Simulation summary

trigonal Cr2Ni5O8 [P-3, no. 147], ion: Cu, by: interstitial, directions: 1 / a learned potential (on structures that it relaxed and DFT didn't) / ML-potential diffusion barrier for interstitial copper along the most favourable path: 3.24 eV
cubic AuLiSi [F-43m, no. 216] / r2SCAN / formation enthalpy: -0.25 eV/atom
rhombohedral Cs2Zr9C6Bi2Te2 [R-3, no. 148] / r2SCAN (remark: the magnetic order is undecided) / total magnetic moment per atom: 0.07 μB per atom
WN2 [P63/mmc] / HSE06 / formation enthalpy: -0.26 eV/atom
Cs2LiAlAs2 [Ibam], (010) surface / HSE06, with the vacuum from r2SCAN+rVV10 / HSE06 ionization potential: 1.62 eV / depth of the HSE06 conduction band minimum below the vacuum level: -0.51 eV
MgBeF4 [Cmcm] / PBEsol / incompressibility: 55 GPa
tetragonal AlAgGeS4 [I-4, no. 82] / HSE06 / calculated energy band gap: 3.39 eV
double perovskite tricalcium tungstate / HSE06 / calculated energy band gap: 4.76 eV; vs measured: band gap = 3.6 eV (powder, diffuse reflectance)
rhombohedral Cd2TeSe [R3m, no. 160] / r2SCAN / total magnetic moment per atom: 0.00 μB per atom
orthorhombic antimony(III) oxide [Pccn, no. 56] / G₀W₀@r2SCAN (with r2SCAN's spin-orbit coupling added) / calculated smallest direct gap from G0W0 with spin-orbit coupling: 3.50 eV / calculated offset of the smallest direct gap above the band gap in G0W0 with SOC: 0.00 eV
tetragonal CdAg2Si2P4 [I-4, no. 82] / r2SCAN+rVV10 / mass density: 4.61 g/cc / energy relative to the most stable decomposition products: 181 meV atom⁻¹ / cohesive energy per atom: 3.50 eV/atom
triclinic Mo6CaLiNaSe8 [P1, no. 1] / r2SCAN / elastic shear modulus: 26 GPa / Young modulus: 63 GPa
cubic TaRb3O4 [P2_13, no. 198] / HSE06 / calculated energy band gap: 5.11 eV
tetragonal TiO2 (titania) [I4/mmm, no. 139] / HSE06 / calculated energy band gap: 3.18 eV; vs measured: TiO2 (phase not stated): band gap = 3.03 eV (0 K)
Sc27GeN24 [P4mm] / r2SCAN / elastic shear modulus: 129 GPa / Young modulus: 310 GPa
orthorhombic Ca2Al2O5 (dicalcium aluminate) [Ima2, no. 46] / HSE06 / calculated energy band gap: 5.34 eV
rhombohedral LuHo3Pb4O14 [R-3m, no. 166], start: r²SCAN / GW (G₀W₀@r2SCAN) (remark: 4f levels left out) / calculated energy band gap: 2.42 eV
trigonal AlBiTeO6 [P-31c, no. 163], (0001)-oriented surface / r2SCAN (remark: may be polar) / surface formation energy: 2.38 J m-2
orthorhombic platinum silicide [Pnma, no. 62], (011)-oriented surface, slab: large / RPBE / adsorption energy of atomic oxygen at the GGA-RPBE level: -0.25 eV / adsorption energy of CO calculated with the RPBE functional: -0.40 eV / RPBE ΔΔE_ads (O − CO): 0.15 eV
tetragonal Al7Ir4Ru8Cs2Ge3Si2 [I4/mmm, no. 139] / r2SCAN+rVV10 / mass density: 9.11 g/cc / energy relative to the most stable decomposition products: 89 meV atom⁻¹ / cohesive energy per atom: 5.75 eV/atom / electronic density of states at the Fermi level N(EF): 0.51 per eV per atom
cubic Hf2PbBaO6 [Fm-3m, no. 225] / r2SCAN / volume per atom: 14.3 Å^3/atom
orthorhombic CuLuSe2 [Pnma, no. 62] / HSE06 / calculated energy band gap: 2.24 eV
triclinic CaSr2Li2Na2Si2N6 [P1, no. 1] / an estimate of Ce³⁺'s light (PBEsol ΔSCF and a learned potential's force constants, scaled to measurement) / estimated Ce³⁺ 5d–4f photoluminescence (PL) energy: 2.11 eV
K3Th4Ir10Si10 [I4/mmm] / r2SCAN+rVV10 / total magnetic moment per atom: 0.00 μB per atom
Zr2Ni7 [C2/m], temperature: 1600 / PET-MAD, by classical dynamics at 300 K / linear thermal expansivity at room temperature by molecular dynamics using a universal machine-learned force field: 11.4 ppm/°C
wurtzite beryllium selenide / r2SCAN+rVV10 / volume per atom: 17.2 Å^3/atom
Mg3Al2Si3N8 [P21] / r2SCAN+rVV10 / elastic shear modulus: 109 GPa / Young modulus: 275 GPa
Na2LiGe3SeS5 [P-1] / HSE06 / calculated min. direct gap: 2.88 eV / mass density: 2.89 g/cc
rhombohedral YTlTe2 [R-3m, no. 166] / HSE06 / calculated energy band gap: 1.03 eV
tetragonal WNb2Si2 [P4/mbm, no. 127] / r2SCAN / volume per atom: 15.3 Å^3/atom
tetragonal ZnSnN2 (zinc tin nitride) [P-4m2, no. 115] / r2SCAN+rVV10 / calculated energy band gap: 0.31 eV
ZrTaN [P4/nmm], (110) surface, slab: large / RPBE / adsorption energy of CO calculated with the RPBE functional: -2.84 eV